DFT results

We ran PBEsol on TaPt in No. 51 and found that its bulk modulus B$_0$ is 270 GPa. When Li$_4$Mg$_2$SiSe$_2$ in No. 164 is calculated with r²SCAN, the bulk modulus B$_0$ is 42 GPa. When Zr$_3$Ga$_2$ in No. 127 is calculated with r²SCAN, the bulk modulus B$_0$ is 116 GPa. When Hf3GeO8 in P-1 is calculated with r²SCAN, the bulk modulus B$_0$ is 195 GPa. We ran r2SCAN+rVV10 on Nb$_2$Te$_3$SeI$_4$ in No. 1 and found that its bulk modulus B$_0$ is 23 GPa. We ran r2SCAN+rVV10 on CaInPTe in No. 186 and found that its bulk modulus B$_0$ is 49 GPa. We ran r²SCAN on Cr$_2$(TeO$_3$)$_3$ in No. 165 and found that its bulk modulus B$_0$ is 25 GPa. When RbGa$_3$Te$_4$ in No. 8 is calculated with r2SCAN+rVV10, the bulk modulus B$_0$ is 23 GPa. We ran r²SCAN on CaHf$_2$N$_3$ in No. 70 and found that its bulk modulus B$_0$ is 212 GPa. We ran r²SCAN on RbTi$_3$N$_4$ in No. 166 and found that its bulk modulus B$_0$ is 179 GPa. We ran r²SCAN on WMo$_2$Ni$_3$Pd$_3$ in No. 59 and found that its bulk modulus B$_0$ is 252 GPa. When Ba$_9$Hg$_2$Se$_9$ in No. 139 is calculated with r2SCAN+rVV10, the bulk modulus B$_0$ is 37 GPa. When Sr$_4$SbTe$_2$Br in No. 139 is calculated with r2SCAN+rVV10, the bulk modulus B$_0$ is 33 GPa. We ran r2SCAN+rVV10 on La$_4$Si$_2$AsO$_8$Cl in No. 11 and found that its bulk modulus B$_0$ is 104 GPa. We ran r2SCAN+rVV10 on SrBi$_2$O$_4$ in No. 12 and found that its bulk modulus B$_0$ is 31 GPa. When Ta$_2$NiPt$_3$ in No. 47 is calculated with r²SCAN, the bulk modulus B$_0$ is 259 GPa. When Mg$_5$Pd$_4$Sb$_4$ in No. 215 is calculated with r²SCAN, the bulk modulus B$_0$ is 86 GPa. When KHf4Nb8C8Se8 in P3m1 is calculated with r²SCAN, the bulk modulus B$_0$ is 55 GPa. When tantalum nitride in No. 109 is calculated with r²SCAN, the bulk modulus B$_0$ is 359 GPa. As measured, TaN (phase not stated) has a bulk modulus of 288 GPa. When Ag2HgSiTe4 in I-4 is calculated with r2SCAN+rVV10, the bulk modulus B$_0$ is 47 GPa. When AlTi$_2$VO$_6$ in No. 146 is calculated with r²SCAN, the bulk modulus B$_0$ is 223 GPa. We ran r²SCAN on Mo$_3$Ge$_5$ in No. 118 and found that its bulk modulus B$_0$ is 169 GPa. We ran PBEsol on iridium and found that its bulk modulus B$_0$ is 388 GPa. As measured, it has a bulk modulus of 341 GPa (fcc, powder, 300 K, XRD in diamond-anvil cell). We ran r2SCAN+rVV10 on YGaSe$_2$ in No. 166 and found that its bulk modulus B$_0$ is 43 GPa.